| Crystal | Space group | System | Functional | Remark | Result | measured |
|---|---|---|---|---|---|---|
| Co2VSn | Fm-3m | - | r2SCAN | - | volume 13.3 Å^3/atom | volume = 13.37 Å³/atom (diffraction) |
| YHf<sub>5</sub>N<sub>4</sub> | C2/m | neutral vacant nitrogen site | r2SCAN | - | ΔM<sub>tot</sub> per vacancy 0.00 μ_B | - |
| YWN<sub>2</sub> | P-1 | - | r2SCAN+rVV10 | - | B<sub>0</sub> 264 GPa | - |
| (001)-oriented VCoAl surface | Cmcm | - | r2SCAN | - | surface energy per unit area 2.47 J/m^2 | - |
| Ruddlesden-Popper Sr<sub>3</sub>Fe<sub>2</sub>O<sub>6</sub> | - | - | r2SCAN | - | density ρ 5.18 g/cm³; signed distance to the hull of all other phases (positive above) -25 meV/atom; crystal binding energy relative to isolated atoms 5.41 eV per atom | - |
| (201)-oriented MgPd<sub>6</sub>Sb surface | P4/mmm | - | r2SCAN | - | work function Φ 4.61 eV | - |
| TiSnO<sub>4</sub> | Cmmm | - | r2SCAN | - | formation energy per atom -2.57 eV per atom | - |
| Sc2MoO6 | P42/mnm | (100) surface | r2SCAN | - | surface energy per unit area 0.99 J/m^2 | - |
| SrCa<sub>2</sub>O<sub>3</sub> | P-3m1 | - | G0W0 from r2SCAN | - | calculated fundamental band gap from G₀W₀ 6.01 eV | - |
| LiZrSb | P4/nmm | - | r2SCAN+rVV10 | - | volume 20.1 Å^3/atom | - |
| Os<sub>3</sub>PtAl<sub>4</sub> | P4/mmm | - | r2SCAN | - | B<sub>0</sub> 242 GPa | - |
| Ru3Ge | P4/mmm | - | r2SCAN | - | lowest antisite pair formation energy -0.45 eV | - |
| Cs<sub>2</sub>SeS | P2<sub>1</sub>/c | - | r2SCAN+rVV10 | - | density ρ 3.97 g/cm³; signed distance to the hull of all other phases (positive above) 39 meV/atom; crystal binding energy relative to isolated atoms 2.96 eV per atom | - |
| CuInSnSe4 | I-4 | - | r2SCAN+rVV10 | - | volume 26.3 Å^3/atom | - |
| MgBeSn2P4 | I-4 | interstitial Co | the study of a defect (r2SCAN, against HSE06's band edges) | - | mid-gap defect formation energy in the most favourable chemical-potential limit 2.85 eV; interstitial formation energy at mid-gap (elemental reference) 1.45 eV | - |
| CaPb<sub>2</sub> | I4<sub>1</sub>/amd | - | r2SCAN+rVV10, for its lowest face | - | surface energy γ 0.52 J/m^2; work function Φ 3.06 eV | - |
| C15 LuFe<sub>2</sub> | Fd-3m | - | r2SCAN | - | density ρ 10.15 g/cm³; signed distance to the hull of all other phases (positive above) 5 meV/atom; crystal binding energy relative to isolated atoms 4.61 eV per atom; N(E<sub>F</sub>) 1.01 per eV per atom | - |
| SrCu<sub>2</sub>Ga<sub>3</sub> | P6/mmm | - | r2SCAN+rVV10 | - | density ρ 6.79 g/cm³; signed distance to the hull of all other phases (positive above) 40 meV/atom; crystal binding energy relative to isolated atoms 3.55 eV per atom; N(E<sub>F</sub>) 0.26 per eV per atom | - |
| Hf<sub>7</sub>WO<sub>16</sub> | P1 | - | r2SCAN | - | calculated VBM–CBM gap 1.86 eV | - |
| (110)-oriented TiPd<sub>2</sub>Al<sub>3</sub> surface | P4/mmm | - | the study of adsorption in HSE06 (starting from r2SCAN's structures) | - | hybrid-DFT (HSE06) adsorption energy for *Cl -1.494 eV | - |
| Ba<sub>5</sub>Sb<sub>4</sub> | Cmce | - | r2SCAN+rVV10 | - | density ρ 5.32 g/cm³; signed distance to the hull of all other phases (positive above) -38 meV/atom; crystal binding energy relative to isolated atoms 3.79 eV per atom | Ba5Sb4 (Gd5Si4 type, Pnma): density = 5.37 g/cm³ (X-ray density, X-ray diffraction) |
| (112)-oriented HfMoGe surface | Pnma | - | r2SCAN | - | surface energy per unit area 2.15 J/m^2 | - |
| Li<sub>2</sub>VSiO<sub>5</sub> (lithium vanadyl silicate) | P4/nmm | - | r2SCAN | - | volume 9.9 Å^3/atom | volume = 9.98 Å³/atom (293 K, diffraction) |
| kesterite-type Ag<sub>2</sub>ZnGeSe<sub>4</sub> | - | - | the study of doping limits (r2SCAN, against HSE06's band edges) | - | E<sub>C</sub> − E<sub>F</sub> at the n-type doping limit 0.16 eV; E<sub>pin</sub>(p-type) − E<sub>VBM</sub> 0.10 eV | - |
| (201)-oriented RaTaO<sub>2</sub>N surface | P4/mmm | - | r2SCAN+rVV10 | - | VBM depth below vacuum 4.32 eV | - |
| Zr4GaP | P4/mcc | (001) surface | r2SCAN+rVV10 | - | work function Φ 4.30 eV | - |
| CaCTeO<sub>5</sub> | Pbca | - | r2SCAN+rVV10 | - | B<sub>0</sub> 66 GPa | - |
| Rb<sub>24</sub>PbCd<sub>7</sub>I<sub>40</sub> | I-4m2 | - | HSEsol | - | magnetic moment 0.00 μB/atom | - |
| Zn<sub>2</sub>Co<sub>3</sub>O<sub>8</sub> | P6<sub>3</sub>mc | - | r2SCAN | the magnetic order is undecided | magnetic moment 0.23 μB/atom | - |
| kravtsovite (PdAg<sub>2</sub>S) | - | - | r2SCAN | - | density ρ 8.44 g/cm³; signed distance to the hull of all other phases (positive above) 40 meV/atom; crystal binding energy relative to isolated atoms 3.38 eV per atom; N(E<sub>F</sub>) 0.10 per eV per atom | - |
| (130)-oriented NaCaTa<sub>2</sub>O<sub>6</sub> surface | Cmmm | - | r2SCAN | - | surface energy per unit area 1.13 J/m^2 | - |
| TiNbSbO6 | P-1 | - | r2SCAN | - | B<sub>0</sub> 114 GPa | - |